CaPd4Al8 [I4/mmm]
functional: r²SCAN+rVV10
magnetic moment per atom: 0.00 μ_B/atom

Fe$_{15}$GaGe$_{4}$(101) slab [P4/mmm]
functional: r2SCAN meta-GGA
surface energy γ: 2.17 J/m²

NaB$_{3}$ [P4/mbm], palladium incorporated on the sodium sublattice (PdNa)
functional: the study of a defect (r²SCAN, against HSE06's band edges)
E$_{f}$(defect) at E$_{F}$ = (E$_{V}$ + E$_{C}$)/2 for the most favorable chemical potentials: 1.71 eV
E$_{form}$ (lowest-energy defect site, midgap E$_{F}$, growth conditions favouring the defect): 1.71 eV

Li$_{2}$ZnSnO$_{4}$ [I$\bar{4}$m2]
functional: r2SCAN meta-GGA
enthalpy of formation: -1.92 eV per atom

molybdenum(III) oxide [P4/mbm]
functional: r2SCAN meta-GGA
volumetric mass density: 5.95 g/cc
ΔE vs. competing phases: 131 meV/atom
cohesion energy: 5.72 eV per atom
DOS at the Fermi level: 0.16 per eV per atom

Li$_{24}$FeNb$_{7}$O$_{32}$ [R3m]
functional: HSEsol
enthalpy of formation: -2.45 eV per atom

6H-Ba$_{3}$ZnSb$_{2}$O$_{9}$
functional: HSE06 hybrid DFT
HSE06 minimum same-k energy spacing from the lowest conduction band to the next near the conduction band minimum (up to 5 eV): 0.77 eV

tistarite (titanium(III) oxide), ion: Cu, by: interstitial, directions: 1
functional: r²SCAN (on a learned potential's structures, which DFT didn't relax again where its forces were small, with any size correction from that potential's own relaxations)
E$_{m}$ (Cu_i, lowest-barrier path): 1.906 eV

Sm$_{2}$GaGe [P2$_{1}$/m]
functional: r2SCAN meta-GGA
volumetric mass density: 7.47 g/cc
ΔE vs. competing phases: 3 meV/atom
DOS at the Fermi level: 0.48 per eV per atom

V$_{4}$C$_{3}$H(01$\bar{1}$5) slab [R$\bar{3}$m]
functional: r2SCAN meta-GGA
work function φ: 3.97 eV

Y$_{4}$RhAg [F$\bar{4}$3m]
functional: r2SCAN meta-GGA
volumetric mass density: 6.12 g/cc
ΔE vs. competing phases: 3 meV/atom
cohesion energy: 4.58 eV per atom
DOS at the Fermi level: 0.85 per eV per atom

ThMgAu$_{2}$ [Fm$\bar{3}$m]
functional: r2SCAN meta-GGA
magnetic moment per atom: 0.00 μ_B/atom

Mg$_{2}$HgTe$_{3}$ [Cc]
functional: evGW0
calculated bandgap: 2.64 eV

Na$_{3}$BiO$_{4}$ [P2/c]
functional: an optimally tuned hybrid with spin-orbit coupling
calculated bandgap: 3.38 eV
expt.: band gap 2.61 eV (monoclinic, powder)

Dy$_{4}$HgSe$_{2}$ [Cmcm]
functional: r²SCAN+rVV10
elongation of the Wulff shape: 1.04
degree of flatness of the equilibrium particle shape: 1.056
surface area fraction of the dominant form on the equilibrium crystal shape: 47 %
area-weighted mean surface energy from the Wulff construction: 1.06 J/m²
energy of formation for a particle 5 nanometres in size: -1.151 eV per atom
degree of sphericity of the equilibrium crystal habit: 0.91

Ni3Pt7 [C2/m], neutral Pt vacancy
functional: r2SCAN meta-GGA
vacancy-induced Δμ$_{tot}$: 0.48 μB

nickeline (nickel arsenide), (11$\bar{2}$0)-oriented surface, NM calculation
functional: DFT (PBEsol)
work function φ: 4.89 eV

Ag$_{4}$In$_{3}$Sb(SeO$_{4}$)$_{8}$ [C2/m]
functional: r²SCANh
calculated band gap including spin-orbit coupling: 2.60 eV
volumetric mass density: 4.76 g/cc
ΔE vs. competing phases: 40 meV/atom

CaBi$_{4}$O$_{9}$ [Cmc2$_{1}$]
functional: QSGW with the vertex
vertex-corrected QSGW band gap: 1.60 eV
vertex-corrected QSGW direct band gap: 1.69 eV

Sn$_{3}$TeSe$_{2}$ [P$\bar{3}$m1]
functional: rev-vdW-DF2
magnetic moment per atom: 0.00 μ_B/atom

lanthanum disilicate [C2/m]
functional: r²SCAN+rVV10
atomic volume: 14.6 Å³/atom
expt.: La2Si2O7 (P-1): volume 13.17 Å³/atom (diffraction)

GaPSe2S2 [C2]
functional: HSE06+D3
atomic volume: 22.9 Å³/atom

Na2Cu5Si4O14 [P-1]
functional: r2SCAN meta-GGA
remark: with most of the surface rearranged
elongation of the Wulff shape: 1.1
degree of flatness of the equilibrium particle shape: 1.32
surface area fraction of the dominant form on the equilibrium crystal shape: 32 %
area-weighted mean surface energy from the Wulff construction: 0.81 J/m²
energy of formation for a particle 5 nanometres in size: -1.901 eV per atom
degree of sphericity of the equilibrium crystal habit: 0.86

Cs$_{4}$TlBi$_{3}$ [Pmm2]
functional: r2SCAN meta-GGA
atomic volume: 52.4 Å³/atom

PtBe7Sn8As16 [I-4]
functional: r²SCANh
enthalpy of formation: -0.22 eV per atom

Tl3SiTe3 [P-1], (100) surface
functional: r²SCAN+rVV10
surface energy γ: 0.32 J/m²

NbTe$_{5}$ [P2$_{1}$/m]
functional: r²SCAN+D4
remark: the magnetic order is undecided
maximum magnetic moment on an individual atom: 0.23 μB
volume magnetization μ$_{0M}$: 0.02 T
magnitude of the spin polarisation of the Fermi-level density of states: 45 %
magnetic energy difference ΔE = E$_{other}$ − E$_{FM}$ (lowest-energy other order): 0.6 meV per magnetic atom

cesium cadmium bromide [P6$_{3}$/mmc]
functional: r²SCAN+rVV10
volumetric mass density: 4.79 g/cc
ΔE vs. competing phases: -19 meV/atom
cohesion energy: 2.81 eV per atom
expt.: density 4.77 g/cm³ (hexagonal)

Hf$_{2}$Mn$_{3}$Ge(11$\bar{2}$0) slab [P6$_{3}$/mmc]
functional: r2SCAN meta-GGA
work function φ: 4.12 eV

Ca$_{2}$SnGeSi$_{2}$O$_{10}$ [P$\bar{1}$]
functional: r2SCAN meta-GGA
volumetric mass density: 4.39 g/cc
ΔE vs. competing phases: 1 meV/atom
cohesion energy: 5.81 eV per atom

K$_{3}$GeTe$_{3}$ [C2/c]
functional: r2SCAN meta-GGA
r2SCAN electronic dielectric constant: 5.22

natisite-type Na$_{2}$TiGeO$_{5}$
functional: HSE06 (on a learned potential's structures, which DFT didn't relax again where its forces were small, with any size correction from that potential's own relaxations, and in HSE06's lattice)
3D migration barrier of interstitial H (HSE06): 1.205 eV